Simulation summary

Task: estimate the MACE-MPA-0 (machine-learned potential) result for monoclinic KTlO [No. 12].
Answer: volume per atom 24.4 Å³ per atom
In the lab, it shows a volume of 23.41 Å³/atom (diffraction).

Task: estimate the DFT (PBEsol) result for the rhombohedral PbSnSe$_{2}$ (11$\bar{2}$0) surface [No. 166] (thickness t = 4.3 Å).
Answer: ionization potential (IP) 4.67 eV

Task: estimate the rev-vdW-DF2 result for B1 magnesia.
Answer: volume per atom 9.7 Å³ per atom
Experimentally, it has a volume of 9.35 Å³/atom (300 K, diffraction).

Task: estimate the DFT-LDA result for the neutral Ga self-interstitial in trigonal GaAlN$_{2}$ [No. 156] (36-atom cell, chemical potentials of the pure elements) (remark: doubtful: it includes the strain energy of another functional's geometry).
Answer: formation energy 7.99 eV

Q: What does HSE06@PBE give for a nanosheet of monoclinic HfSSe [No. 8] (1 layer thick)?
A: The calculated band gap is 1.51 eV.

Q: What does rev-vdW-DF2 give for a nanosheet of monoclinic BiSbSeTe$_{2}$ [No. 10] (1 layer thick)?
A: The ionization potential (IP) is 5.35 eV.

Task: estimate the HSE06@PBE result for the cubic indium(III) phosphide (110) surface [No. 216] (thickness t = 12.5 Å).
Answer: CBM depth below vacuum 3.79 eV
Experiment gives it an electron affinity of 4.51 eV ((110) face, photoemission ionisation energy less the band gap).

Q: What does r2SCAN meta-GGA give for P substituting for C in Hf2TiCN2 [P3m1] (1 in 4) (remark: doubtful)?
A: The substitution energy E$_{sub}$ is 1.50 eV.

Q: What does r2SCAN meta-GGA give for a neutral vacant Si site (site 3 of 5) in monoclinic Co$_{4}$NiSi$_{10}$ [No. 12] (45-atom cell, chemical potentials of the pure elements)?
A: The formation energy is 2.29 eV.

Task: estimate the DFT (PBEsol) result for the (11-20) surface of Ti2Pt2GeSi [R3m] (8.3 Å film).
Answer: CBM depth below vacuum 4.19 eV

Q: What does DFT (PBE) give for the trigonal CdZnTe$_{2}$ (11$\bar{2}$0) surface [No. 156] (thickness t = 11.3 Å)?
A: The CBM depth below vacuum is 3.80 eV.

Task: estimate the PBE+D3(BJ) result for HfNCl [R-3m].
Answer: unit-cell edge length a 3.564 angstrom, cell length c 27.56 angstrom, D$_{calc}$ 7.490 g/cm3, average nearest-neighbor distance 2.315 angstrom and average interlayer distance d 9.186 angstrom
When it is measured, a = 3.577, c = 27.711 Å (single crystal, single-crystal X-ray diffraction).

Task: estimate the PBE+D3(BJ) result for a nanosheet of orthorhombic Hg$_{2}$GeO$_{4}$ [No. 70] (2 layers thick).
Answer: CBM depth below vacuum 4.50 eV

Q: What does LAK give for Si replacing N (next to 1 Ga and 3 In) in trigonal InGaN$_{2}$ [No. 156] (1 in every 18, with +0.75% equibiaxial strain parallel to (0001) in the ordered crystal's frame) (remark: doubtful: it includes the strain energy of another functional's geometry)?
A: The substitution energy E$_{sub}$ is 5.66 eV.

Q: What does DFT-LDA give for the monoclinic AlB$_{2}$N$_{3}$ (010) surface [No. 8] (thickness t = 5.3 Å)?
A: The CBM depth below vacuum is 2.86 eV.

Task: estimate the DFT (PBEsol) result for Cu replacing Ni in normal spinel nickel aluminum oxide (1 out of 4).
Answer: unit-cell edge length a 8.071 angstrom, avg. dopant–NN distance (4 neighbors) 1.968 angstrom and ΔV$_{atom}$/V$_{atom}$ 0.086 %